First-principles data

compound & space group & case & theory & remark & V/N [Å³ per atom] & measured \\
\hline
trigonal In$_{2}$AlAsSb$_{2}$ & P3m1 & +1% biaxial strain in the (0001) plane & PBEsol & - & 31.0 & - \\
tetragonal Ge$_{3}$Si$_{2}$C & I$\bar{4}$m2 & - & PBEsol & - & 17.9 & - \\
cubic AcSeCl & F$\bar{4}$3m & - & r2SCAN & - & 31.6 & - \\
tetragonal NiZnGe & P4/nmm & - & PBEsol & - & 13.9 & - \\
pyrite-type TiO$_{2}$ & Pa$\bar{3}$ & - & r²SCAN+D3(BJ)-ATM & - & 9.5 & TiO2 (P42/mnm): volume 10.40 Å³/atom (diffraction) \\
NaNO2 & Imm2 & - & r2SCAN & - & 12.8 & volume 13.83 Å³/atom (diffraction) \\
tetragonal BaLaIn$_{2}$ & P4/mmm & - & PBEsol & - & 32.9 & - \\
orthorhombic ordered Ga$_{0.75}$Al$_{0.25}$As$_{0.5}$Sb$_{0.5}$ & Pmm2 & +1.6% biaxial strain in the (100) plane & MACE-MPA-0+D3(BJ) (machine-learned potential) & - & 26.2 & - \\
orthorhombic ordered Ge$_{0.4}$Si$_{0.6}$ & Imm2 & - & PET-OMAD-S (machine-learned potential) & - & 21.0 & - \\
trigonal ZrSn$_{2}$S$_{5}$Se & P3m1 & -0.8% biaxial strain in the (0001) plane & PET-OMat-S+D3(BJ) (machine-learned potential) & - & 22.6 & - \\
γ-H$_{4}$NBr & - & - & LDA & - & 10.0 & volume 11.70 Å³/atom (diffraction) \\
monoclinic Ga$_{3}$PAsSb & Cm & - & optPBE-vdW & - & 25.0 & - \\
orthorhombic YPb & Cmcm & - & mBEEF & - & 28.9 & - \\
monoclinic InGa$_{3}$NAs$_{3}$ & Cm & - & PBEsol & - & 20.7 & - \\
orthorhombic ZrAu$_{2}$In & Pmmm & - & vdW-DF3-opt1 & - & 19.5 & ZrAu2In (Fm-3m): volume 19.05 Å³/atom (diffraction) \\
orthorhombic CsRb$_{2}$MgBr$_{5}$ & Immm & -1.5% biaxial strain in the (100) plane & mBEEF & - & 37.4 & - \\
tetragonal NaCaAsO$_{4}$ & I$\bar{4}$ & - & r²SCAN-L & - & 17.4 & NaCaAsO4 (Pnma): volume 14.32 Å³/atom (173 K, diffraction) \\
ferroelectric LiNbO$_{3}$ & - & - & PBEsol & - & 10.5 & volume 10.61 Å³/atom (293 K, diffraction) \\
orthorhombic TeO$_{2}$ & Fdd2 & - & r2SCAN & - & 15.8 & TeO2 (P41212): volume 14.70 Å³/atom (diffraction) \\
tetragonal RbAuC$_{2}$ & P4/mmm & -1.5% uniaxial strain along [001] & vdW-DF-cx & - & 25.3 & - \\
Sr3Fe2O5 & Immm & at 2 GPa & PBEsol & doubtful & 13.2 & - \\
cubic Y$_{2}$Si$_{2}$O$_{7}$ & Fd$\bar{3}$m & - & r²SCAN0+SOC & - & 9.9 & Y2Si2O7 (C2/m): volume 12.91 Å³/atom (100 K, diffraction) \\
Cd3HgS2Se2 & R3m & +1% biaxial strain in the (10-10) plane & r²SCANh & - & 27.3 & - \\
rhombohedral LaNi$_{2}$Mg & R$\bar{3}$m & - & r²SCAN+SOC & - & 19.6 & - \\
VRh & P2/m & +2% biaxial strain in the (001) plane & r²SCAN+SOC & - & 13.7 & unstrained VRh (P4/mmm): volume 13.58 Å³/atom (diffraction) \\
tetragonal Ca$_{2}$TiO$_{4}$ & I4/mmm & - & optPBE-vdW & - & 12.7 & - \\
trigonal ordered InSb$_{0.5}$As$_{0.5}$ & P3m1 & - & AM05 & - & 31.7 & - \\
tetragonal YGa$_{2}$AlAs$_{4}$ & I$\bar{4}$2m & - & PBEsol & - & 25.2 & - \\
tetragonal Hf$_{4}$IrAu & P4/mmm & - & TM & - & 19.1 & - \\
La3Tl2Ga & P-3m1 & - & PBEsol & - & 28.7 & - \\
orthorhombic NH$_{4}$At & Imm2 & +1% biaxial strain in the (001) plane & r2SCAN & - & 17.4 & - \\
tetragonal ordered Mg$_{0.2}$Cd$_{0.8}$Te & I$\bar{4}$m2 & -2% biaxial strain in the (001) plane & PET-OMat-S (machine-learned potential) & - & 35.5 & - \\